Calculated properties

| Formula | Space group | Case | experiment | Method | Remark | Result |
|---|---|---|---|---|---|---|
| Ti2MoCN2 | I4mm | - | - | PBEsol | - | resistivity times mean free path, ρλ (in the basal plane) 5.595 10⁻¹⁶ Ω m²; resistivity times mean free path, ρλ (along c) 28.21 10⁻¹⁶ Ω m²; Poisson's ratio (Hill average) 0.275; longitudinal speed of sound in a polycrystal 8.841 km/s; transverse speed of sound in a polycrystal 4.929 km/s; elastic Debye temperature 766.9 K |
| HfSnS4 | I-4, No. 82 | - | - | PET-OMAD-S (machine-learned potential) | - | volume 28.0 Å³/atom |
| SrPbMo2O8 | I-4, No. 82 | - | - | r²SCAN | doubtful: it includes the strain energy of another functional's geometry | formation energy -2.39 eV/atom |
| LiPt2 | Fd-3m, No. 227 | - | - | PBEsol | doubtful | mean Grüneisen parameter at 300 K 1.680 |
| wurtzite cadmium selenide | - | P = 2 GPa | CdSe (P63mc) at ambient pressure: hole mass = 0.6 m_e (density-of-states) | rSCAN | - | hole mass (harmonic mean over directions) 0.268 m_e |
| TiNbC2 | P4/mmm, No. 123 | - | - | PBEsol | - | resistivity from phonons at 300 K (in the basal plane) 16.77 μΩ cm; resistivity from phonons at 300 K (along c) 14.69 μΩ cm; electron-phonon coupling constant λ 0.522; electrons' mean free path at 300 K 6.360 nm |
| α-tungsten | - | - | shear modulus = 150 GPa (approximate), Young's modulus = 415 GPa (293 K), C11 = 501 GPa (bcc, single crystal, 298 K), C12 = 199 GPa (single crystal, 298 K), C44 = 152.7 GPa (single crystal, 293 K, ultrasonic) | PBEsol | - | density of states within about 0.4 eV of the Fermi level 0.470 states/eV per atom; shear modulus (Hill average) 157.1 GPa; Young's modulus (Hill average) 406.1 GPa; elastic constant C11 547.8 GPa; elastic constant C12 215.8 GPa; elastic constant C44 151.4 GPa |
| tetragonal silicon disulfide | I-42d, No. 122 | - | - | HSE06@PBE | - | theoretical band gap 4.00 eV |
| AlB2-type NbB2 | P6/mmm | +0.5% uniaxial strain along [0001] | - | PBEsol | - | volume 9.1 Å³/atom |
| WHfN2 | P-6m2, No. 187 | - | - | WC | - | density of states within about 0.2 eV of the Fermi level 0.168 states/eV per atom; mean Fermi velocity 2.693 10⁵ m/s |
| SiSn | Imm2 | - | - | PET-OMAD-S (machine-learned potential) | - | bulk modulus 53 GPa |
| IrCuAl2 | P4/mmm, No. 123 | - | - | r²SCAN | - | resistivity times mean free path, ρλ (mean over directions) 13.11 10⁻¹⁶ Ω m²; resistivity times mean free path, ρλ (in the basal plane) 17.46 10⁻¹⁶ Ω m²; resistivity times mean free path, ρλ (along c) 8.742 10⁻¹⁶ Ω m²; Poisson's ratio (Hill average) 0.289; longitudinal speed of sound in a polycrystal 5.590 km/s; transverse speed of sound in a polycrystal 3.043 km/s |
| cubic perovskite cesium calcium bromide | Pm-3m, No. 221 | - | - | PBEsol | - | theoretical smallest direct gap 4.651 eV |
| rock-salt YSe | Fm-3m | -1% biaxial strain in the (001) plane | - | PET-MAD-S 1.6 (machine-learned potential) | - | energy relative to the unstrained cell 3.001 meV/atom; mean in-plane stress, positive in tension -2.088 GPa |
| B3 aluminum arsenide | - | - | longitudinal speed of sound = 5.7 km/s (approximate, derived from GaAs/AlAs superlattice line frequencies with elastic model, along growth axis, Raman folded acoustic phonons), Debye temperature = 417 K (sphalerite) | PBE | - | longitudinal speed of sound in a polycrystal 5.790 km/s; transverse speed of sound in a polycrystal 3.332 km/s; elastic Debye temperature 384.2 K |
| W2Al3 | I4/mmm, No. 139 | - | - | LAK | - | volume 15.5 Å³/atom |
| Ge5Si | I-4m2, No. 119 | - | - | GFN1-xTB (tight binding) | - | volume 23.9 Å³/atom |
| CsZnPS4 | I-4, No. 82 | - | - | PET-OMat-S+D3(BJ) (machine-learned potential) | - | formation energy -0.67 eV/atom |
| B3N2P | I-4m2, No. 119 | - | - | PBEsol | - | electron effective mass 0.41 m_e |
| AuBaAs | P-6m2, No. 187 | - | - | SevenNet-0 (machine-learned potential) | - | bulk modulus 47 GPa |
| B11 ZrAg | P4/nmm, No. 129 | +2.4% [110] uniaxial strain | unstrained ZrAg (B11, P4/nmm): a = 3.471, c = 6.603 Å | PBEsol | - | lattice constant a 3.487 Å; lattice constant c 6.440 Å; density 8.446 g/cm³; mean distance to the nearest neighbour 2.868 Å; shortest distance from Zr to its first shell of neighbours 2.887 Å; longest distance from Zr to its first shell of neighbours 3.487 Å |
| AlBN2 | P-4m2, No. 115 | ε_biax = -1% in the (110) plane | - | PBEsol | - | theoretical band gap 2.85 eV |
| RbAg3Cl4 | Pm-3m, No. 221 | - | - | LDA | - | volume 22.1 Å³/atom |
| zincite (zinc oxide) | - | ε_biax = +1.2% in the (0001) plane | unstrained ZnO (P63mc): volume = 11.90 Å³/atom (293 K, diffraction) | WC | - | volume 12.0 Å³/atom |